AlMo2 (P63/mmc) by SevenNet-l3i5 (machine-learned potential) => shear modulus (Hill average) 27.28 GPa, Young's modulus (Hill average) 78.29 GPa, elastic constant C11 250.1 GPa, elastic constant C12 184.1 GPa, elastic constant C13 150.3 GPa, elastic constant C33 334.4 GPa
BeZn4Se4Te (Imm2) by PBEsol => shear modulus (Hill average) 30.28 GPa, Young's modulus (Hill average) 78.46 GPa, Poisson's ratio (Hill average) 0.296, longitudinal speed of sound in a polycrystal 4.424 km/s, transverse speed of sound in a polycrystal 2.383 km/s
Cd2Pb4Se5S (C2/m) by PBEsol (remark: doubtful: it relaxed to a cell whose proportions differ from the given one's by over 8%) => shear modulus (Hill average) 25.80 GPa, Young's modulus (Hill average) 67.43 GPa, highest zone-centre vibration of the computed cell 198.4 cm⁻¹, energy of mixing from Pb2CdS3 and Pb2CdSe3 in the Immm structure 2.028 meV/atom, Poisson's ratio (Hill average) 0.307, longitudinal speed of sound in a polycrystal 3.425 km/s
NbNaRb2Se4 (I-42m) by SevenNet-0 (machine-learned potential) => shear modulus (Hill average) 4.03 GPa, Young's modulus (Hill average) 11.03 GPa, elastic constant C11 27.35 GPa, elastic constant C12 7.14 GPa, elastic constant C13 6.87 GPa, elastic constant C33 29.26 GPa
Sr2AgAs (R-3m) by MACE-MPA-0 (machine-learned potential) => shear modulus (Hill average) 10.37 GPa, Young's modulus (Hill average) 27.60 GPa, elastic constant C11 47.77 GPa, elastic constant C12 16.31 GPa, elastic constant C13 21.36 GPa, elastic constant C33 33.56 GPa
HfBaAs2O8 (C2/m) by SevenNet-l3i5+D3(BJ) (machine-learned potential) => shear modulus (Hill average) 31.56 GPa, Young's modulus (Hill average) 78.59 GPa, Poisson's ratio (Hill average) 0.245, longitudinal speed of sound in a polycrystal 4.275 km/s, transverse speed of sound in a polycrystal 2.484 km/s, elastic Debye temperature 325.2 K
SnIrNiTi (I-4m2) by PBEsol => shear modulus (Hill average) 60.00 GPa, Young's modulus (Hill average) 163.6 GPa, elastic constant C11 262.9 GPa, elastic constant C12 141.4 GPa, elastic constant C13 181.6 GPa, elastic constant C33 269.6 GPa
TiNi5 (Cmmm) by SevenNet-l3i5 (machine-learned potential) => shear modulus (Hill average) 65.39 GPa, Young's modulus (Hill average) 175.3 GPa, Poisson's ratio (Hill average) 0.341, longitudinal speed of sound in a polycrystal 5.713 km/s, transverse speed of sound in a polycrystal 2.808 km/s, elastic Debye temperature 417.2 K
MoNbZr2N4 (Pmm2) by PET-OMat-S (machine-learned potential) => shear modulus (Hill average) 135.8 GPa, Young's modulus (Hill average) 348.2 GPa, Poisson's ratio (Hill average) 0.282, longitudinal speed of sound in a polycrystal 7.537 km/s, transverse speed of sound in a polycrystal 4.151 km/s, elastic Debye temperature 614.6 K
RuCuSc2 (P4/mmm) by PET-OMAD-S (machine-learned potential) => shear modulus (Hill average) 51.15 GPa, Young's modulus (Hill average) 134.0 GPa, highest zone-centre vibration of the computed cell 269.0 cm⁻¹, energy of mixing from ScRu and ScCu in the Pm-3m structure -56.66 meV/atom, Poisson's ratio (Hill average) 0.310, longitudinal speed of sound in a polycrystal 5.326 km/s
GaCuZr4C2 (P-6m2) by SevenNet-0 (machine-learned potential) => shear modulus (Hill average) 44.17 GPa, Young's modulus (Hill average) 118.6 GPa, elastic constant C11 182.5 GPa, elastic constant C12 90.61 GPa, elastic constant C13 100.5 GPa, elastic constant C33 179.7 GPa
CdCs2Cl3I (I4mm) by PBEsol => shear modulus (Hill average) 6.07 GPa, Young's modulus (Hill average) 16.04 GPa, elastic constant C11 33.24 GPa, elastic constant C12 9.92 GPa, elastic constant C13 7.91 GPa
Al2NiCo (Cm) by MACE-MPA-0 (machine-learned potential) => shear modulus (Hill average) 78.21 GPa, Young's modulus (Hill average) 201.1 GPa, Poisson's ratio (Hill average) 0.286, longitudinal speed of sound in a polycrystal 6.642 km/s, transverse speed of sound in a polycrystal 3.637 km/s, elastic Debye temperature 526.7 K
AsSeBr (P3m1) by PET-OMat-S+D3(BJ) (machine-learned potential) => shear modulus (Hill average) 9.14 GPa, Young's modulus (Hill average) 23.05 GPa, elastic constant C11 65.62 GPa, elastic constant C12 19.46 GPa, elastic constant C13 2.84 GPa, elastic constant C33 12.50 GPa
Zn2SrBaSi2 (P-3m1) by HSE06 => shear modulus (Hill average) 39.84 GPa, Young's modulus (Hill average) 94.16 GPa, elastic constant C11 121.2 GPa, elastic constant C12 19.12 GPa, elastic constant C13 24.57 GPa, elastic constant C33 74.16 GPa
YAlO3 (P21/m) by PBEsol => shear modulus (Hill average) 60.52 GPa, Young's modulus (Hill average) 159.3 GPa, Poisson's ratio (Hill average) 0.316, longitudinal speed of sound in a polycrystal 7.416 km/s, transverse speed of sound in a polycrystal 3.849 km/s [experiment: YAlO3 (Pnma): longitudinal speed of sound 8.13 km/s (at room temperature, from the elastic moduli and density); YAlO3 (perovskite structure, Pnma): transverse speed of sound 4.57 km/s (polycrystal)]